DFT results

Formula	Symmetry	measured	Theory	Result
AuNiCuO4	Imma, No. 74	-	r2SCAN+U	worst-axis ρ0λ 115 ×10⁻¹⁶ Ω m²; degree of spin polarization of the current 58 %
NiCO4	P21, No. 4	-	r2SCAN+U	stiffness matrix element C11 149 GPa; stiffness matrix element C12 40.8 GPa; stiffness matrix element C13 53.1 GPa; stiffness matrix element C22 96.4 GPa; stiffness matrix element C23 47.8 GPa; stiffness matrix element C33 196 GPa
SnGaIn	Fmmm, No. 69	-	DFT-r2SCAN	real permittivity ε′ at 633 nm -45; imaginary part of the dielectric constant at a wavelength of 633 nm 24
In2Mo15Se19	R-3c	-	DFT-r2SCAN	interband part of Im ε(ω) at a photon energy of 0.5 eV 24; interband part of Im ε(ω) at a photon energy of 0.75 eV 12; interband part of Im ε(ω) at a photon energy of 1 eV 5.4; interband part of Im ε(ω) at a photon energy of 1.25 eV 5.1; interband part of Im ε(ω) at a photon energy of 1.5 eV 5.8; interband part of Im ε(ω) at a photon energy of 2 eV 8.7
C24H30CdN4O10S2	C2, No. 5	-	r2SCAN+rVV10	calculated energy band gap 4.30 eV
NaCr2AmO8	I-4m2	-	DFT-r2SCAN	bulk/shear modulus ratio 2.55; longitudinal speed of sound 4.78 km s⁻¹; shear sound velocity 2.42 km s⁻¹; mean sound velocity vm 2.72 km s⁻¹; Debye temperature θD 337 K; minimum lattice contribution to the thermal conductivity 0.93 W/mK
Ag2MgSc3	P4/mmm, No. 123	-	DFT-r2SCAN	ΔHf -0.18 eV per atom
PtNiV	Imm2, No. 44	-	DFT-r2SCAN	mean imaginary part of the interband dielectric function from 800 to 2500 nm 35
MnC4H4O4·4H2O	P-1, No. 2	volume = 8.60 Å³/atom (293 K, diffraction)	r2SCAN+U+rVV10	volume per atom 8.2 Å^3/atom
trirutile lithium hexafluorotitanate	-	-	DFT-r2SCAN	electron effective mass along c 33 m₀
CuInVO5	P21/c	-	r2SCAN shifted to the HSE06 gap	principal refractive index at 589 nm (axis inclined 3° to c) 2.07; n(589 nm) nearly ⊥ bc 2.10; index of refraction along b at a wavelength of 589 nm 2.11
Cr2AgTe4	Fd-3m, No. 227	-	r2SCAN+rVV10	modulus of rigidity (G) 12.3 GPa; Young's modulus E 34.6 GPa; Poisson's coefficient ν 0.40; D_calc 6.44 g/cm³; hydrostatic bulk modulus 59.1 GPa; universal elastic anisotropy (AU) 0.01
BiBaBS4	C2/m, No. 12	-	r2SCAN shifted to the HSE06 gap	direct absorption edge (α = 1 μm⁻¹) 3.02 eV; calculated excess of the optical onset over the energy gap 0.24 eV; direct absorption edge (α = 10 μm⁻¹) 3.24 eV; α at 589 nm (direct transitions only) 0.00 per μm; limiting efficiency of a 0.5-micrometre-thick solar cell based on the direct absorption spectrum 4.0 %
C8H18Cl6N10P6	P-1	-	r2SCAN+rVV10 shifted to the HSE06 gap	static index of refraction (electronic only) 1.73; optical dielectric constant 3.00; refractive index at 589 nm 1.75; birefringence in the long-wavelength limit 0.016; birefringence value (Δn) at λ = 589 nm 0.018; Abbe value 50
Sr3Ga3Ge2TaO14	P321, No. 150	-	DFT-r2SCAN	mean Bader atomic volume of strontium 17.2 Å³; mean Bader atomic volume of gallium 8.2 Å³; mean Bader atomic volume of germanium 8.2 Å³; mean Bader atomic volume of tantalum 8.9 Å³; mean Bader atomic volume of oxygen 15.1 Å³
Pd4Ni3Co	C2/m, No. 12	-	DFT-r2SCAN	mean Bader atomic volume of cobalt 10.7 Å³; mean Bader atomic volume of nickel 11.0 Å³; mean Bader atomic volume of palladium 15.2 Å³